Calculated properties

ordered AlP₀.₇₅Sb₀.₂₅ in Amm2, no. 38 | SevenNet-l3i5 (machine-learned potential) | E_f: -0.47 eV per atom
MnFeAs in P-62m | r²SCAN | magnetic moment: 1.60 Bohr magnetons per atom
ordered Si₂.₅Ge₀.₅P₄ in Pm, no. 6 | PBE+D3(BJ) | electronic density of states near the Fermi level (within about 0.4 eV): 0.127 states/eV per atom
HInO₂ in Pmn2₁, no. 31 | PBEsol | electron effective mass m*: 0.23 m_0
Ru-Ni-Ag-Al compound RuNiAgAl in F4̄3m, no. 216 | PBE | elastic constant C44: 76.69 GPa | polarization-averaged intraband plasma energy: 4.182 eV | orientation-averaged ρλ product: 8.323 10⁻¹⁶ Ω m² | Hill-averaged Poisson ratio: 0.387
hafnium vanadium oxide HfVO₄ in Cmmm, no. 65, +2.25% uniaxial strain along [001], other dimensions held | PBEsol | magnetic moment: 0.17 Bohr magnetons per atom
stranskiite (CuZn₂As₂O₈), +1.5% biaxial strain in the (010) plane | PBEsol | maximum first-shell bond length around copper: 1.988 angstrom | εzz (z normal to the (010) plane): -1.556 %
WMoCuAl5 in P4/mmm, +1.6% biaxial strain in the (001) plane | PW91 | average volume per atom: 15.2 Å³ per atom
BiSBr, two-dimensional (2D) nanosheet, -1.5% biaxial strain in its plane | PBE | ionization potential (IP): 6.61 eV
trigonal Se in P3221 | PET-OMat-S (machine-learned potential) | lowest zone-center optical phonon frequency (negative if imaginary): 83.13 cm⁻¹
barium strontium titanium oxide BaSrTi₂O₆ in P4/mmm, no. 123, -1.2% uniaxial strain along [100] | rigid-ion Morse (force field) | average volume per atom: 12.4 Å³ per atom
CrGaS₂Cl₂, two-dimensional (2D) nanosheet, on the lattice of CrGaS2Br2 | PBEsol+U | calculated energy gap: 0.55 eV
Ti3TaSi4 in Pmmm, -3.6% uniaxial strain along [001], other dimensions held | PBEsol | calculated energy gap: 0.00 eV
MnP-type NiGe, -3.6% biaxial strain in the (001) plane, other dimensions held | MACE-MPA-0 (machine-learned potential) | strain energy Es: 38.35 meV per atom | average of the two in-plane principal stresses (tension taken as positive): -13.77 GPa
TiSi₂O₆ in C2, no. 5, -0.5% biaxial strain in the (100) plane | r²SCAN (remark: doubtful) | electron effective mass m*: 6.70 m_0
Fe-Co-Ni compound Fe₃Co₂Ni₂ in Cm, no. 8, +1.5% biaxial strain in the (010) plane | MACE-MPA-0 (machine-learned potential) | strain energy Es: 5.392 meV per atom | average of the two in-plane principal stresses (tension taken as positive): 4.834 GPa
Na₂Mg₂CS in P4mm, no. 99 | PBEsol (remark: without LO-TO splitting) | top zone-centre optical mode: 495 cm⁻¹
indium aluminum oxide InAlO₃ in P6₃/mmc, no. 194 | GW (G0W0@PBE) | calculated energy gap: 4.08 eV
kochkarite (PbBi₄Te₇), +0.8% uniaxial strain along [11-20] | PBE+D3(BJ) | average volume per atom: 33.7 Å³ per atom
nickel titanium lead oxide Ni₄TiPbO₈ in F4̄3m, no. 216 | MACE-MPA-0 (machine-learned potential) (remark: not the ground state) | longitudinal wave speed cL in a polycrystal: 5.684 km/s | transverse sound velocity vt of the polycrystalline aggregate: 2.936 km/s | θD from the mean sound velocity: 435.6 K
MoTeO6 in Pmn21, -0.5% biaxial strain in the (010) plane | rev-vdW-DF2 | calculated energy gap: 0.00 eV
tungsten nitride WN in P6₃mc, no. 186 | r2SCAN+SOC | electronic density of states near the Fermi level (within about 0.2 eV): 0.657 states/eV per atom | mean Fermi speed: 3.845 10⁵ m/s
CdTeMoO₆ in P4̄2₁m, no. 113 | rev-vdW-DF2 | average volume per atom: 14.1 Å³ per atom [measured: volume = 14.07 Å³/atom (293 K, diffraction)]
strontium aluminum bismuth oxide Sr₂AlBiO₆ in Fm3̄m, no. 225 | RPBE (remark: doubtful: it includes the strain energy of another functional's geometry) | E_f: -2.03 eV per atom